Computed values

formula  symmetry  case  method  result  measured
SrIrO4  C2/c, No. 15  -  r2SCAN  crystal density 6.32 g/cc; decomposition energy (negative if stable) 22 meV atom⁻¹; atomization energy per atom 5.00 eV/atom  -
InGaAsP  R3m  temperature: 600, bands: hse06, carriers: holes, doping: 19  AMSET without the carriers' screening of phonons (r²SCAN's bands fitted to HSE06's, without spin-orbit coupling)  AMSET hole drift mobility at T = 600 K 97 cm² V⁻¹ s⁻¹; hole drift mobility along the second-best axis at T = 600 K from AMSET 132 cm² V⁻¹ s⁻¹; POP share of the total hole scattering rate at 600 K (pure crystal) 85 %; polar optical phonon scattering rate of holes in the pure crystal at 600 K 41.4 per ps; μh (p = 10¹⁹ cm⁻³, 600 K, AMSET) 67 cm² V⁻¹ s⁻¹; AMSET electrical conductivity at 600 K for a hole concentration of 10¹⁹ cm⁻³ 108 S/cm  -
Zr3WN6  I213, No. 199  -  HSE06  calculated smallest direct gap 1.96 eV  -
ordered Mg0.5Zn0.5Ag  Fm-3m, No. 225  -  r2SCAN  bulk resistivity at room temperature 4.8 micro-ohm cm  -
Li2Ti7Nb6O30  P3, No. 143  -  HSE06  total magnetic moment per atom 0.00 μ_B/atom  -
Na4Ni5O10  P-1, No. 2  -  HSE06  highest Γ-point phonon frequency without LO–TO splitting (HSE06) 651 cm⁻¹; HSE06 IIR of the most intense line 2168 km/mol per formula unit; volume-normalised total infrared band strength at the HSE06 level 47.49 km/mol per Å³; HSE06 intensity of the strongest IR band as a share of the total IR intensity 24 %; HSE06 frequency of the most intense IR mode 550 cm⁻¹  -
Sn2Te3  R-3  -  rev-vdW-DF2  total magnetic moment per atom 0.00 μ_B/atom  -
Ba3InRu2O9  P63/mmc  (10-10) surface  r2SCAN  ionisation energy 4.13 eV  -
V2B  I4/mcm, No. 140  (112)-oriented surface  r2SCAN  work function φ 3.32 eV  -
SrZnV(PO4)2  P-1  -  r²SCAN+DMFT at 600 K with no U on the anions, paramagnetic, at long wavelengths  zero-frequency electronic refractive index n(0) within DMFT 1.74  -
Lu3Sb5O12  I-43m  -  r2SCAN  splitting between the lowest and next conduction bands at the conduction band minimum 0.17 eV; closest approach in energy of the top valence band to the next lower band around the VBM 0.00 eV; effective hole mass mh* along the direction of smallest mass 6.79 m₀; maximum eigenvalue of the hole effective-mass tensor 6.79 m₀; energy separation between the VBM and the opposite-spin valence band edge 0.00 eV; energy separation between the highest and second-highest valence bands at the VBM k-point 0.23 eV  -
CaFeOSe  Pnma, No. 62  -  r2SCAN  cutoff MFP giving half of the total lattice thermal conductivity at 300 K by the BTE with the r2SCAN meta-GGA 40.3 nm; four-phonon (4ph) share of scattering among the phonons responsible for heat transport at 300 K from the Peierls–Boltzmann equation in r2SCAN 9.9 %  -
SrAu9Zn3  C2/m, No. 12  -  r2SCAN  V/N 18.2 Å³/atom  -
Cu8Si  I4/mmm, No. 139  -  r2SCAN  line resistivity at 8 nm linewidth and 300 K (square cross-section, r2SCAN with any spin-orbit coupling correction) 11.9 micro-ohm cm; electron Drude lifetime τD at T = 300 K from r2SCAN, with spin–orbit correction if any 17.6 fs; r2SCAN Ziman electron-phonon resistivity at 77 K, SOC-corrected where applicable 0.72 micro-ohm cm; plasma frequency ωp (r²SCAN, with any spin-orbit correction) 7.48 eV; phonon-limited TCR at 300 K (r2SCAN, including any SOC correction) 0.368 % per K; ρ_max/ρ_min over crystal directions 1.30  -
HoBiS3  Pnma, No. 62  temperature: 300  HSE06  largest eigenvalue of the κl tensor at 300 K (HSE06 + BTE) 2.71 W/m·K; Tr(κL)/3 of the isotope-pure crystal at 300 K from the phonon Boltzmann equation with HSE06 1.66 W/m·K; relative contribution of four-phonon processes to the scattering of heat-carrying modes at 300 K, from the Boltzmann transport equation with HSE06 8.2 %; κ-weighted median phonon MFP (HSE06, BTE, 300 K) 11.3 nm; lattice thermal conductivity along the a axis at 300 K from the Boltzmann transport equation with HSE06 0.92 W/m·K; κph,b (300 K, HSE06 BTE) 2.71 W/m·K  -
MnIr5  P2/m, No. 10  -  r²SCAN+rVV10  V/N 14.0 Å³/atom  -
ceria (CeO2)  Fm-3m, No. 225  temperature: 300  HSE06  HSE06 lattice thermal conductivity κ_lat in the c direction at 300 K from the phonon Boltzmann equation 13.36 W/m·K  thermal conductivity = 14.1 W/(m K) (polycrystal, 95% dense, 295 K)
stannite-type CuZn2InS4  -  -  HSE06+D3  total magnetic moment per atom 0.00 μ_B/atom  -
Sc2SnP  R-3m, No. 166  -  r2SCAN  V/N 21.7 Å³/atom  -
Ta2W3Re2  I4/mmm  -  PBEsol  crystal density 19.24 g/cc; decomposition energy (negative if stable) 86 meV atom⁻¹; DOS(EF) 0.52 per eV per atom  -
Mo2IrB2  Pnnm  -  r2SCAN  bulk modulus B0 326 GPa  -
Cd3BeSe4  I-42m, No. 121  -  HSE06  calculated smallest direct gap 2.03 eV; calculated band gap in the presence of spin-orbit coupling 1.89 eV  -
trigonal Se  -  -  Meep, on r²SCAN with the gap of HSE06  WGP extinction ratio at 193 nm 20.7 dB; wire grid polarizer transmission (193 nm) 29 %  -
ZrRh2Au  Fm-3m, No. 225  -  r²SCAN, from the Fermi surface  directionally averaged Drude plasma energy 4.20 eV  -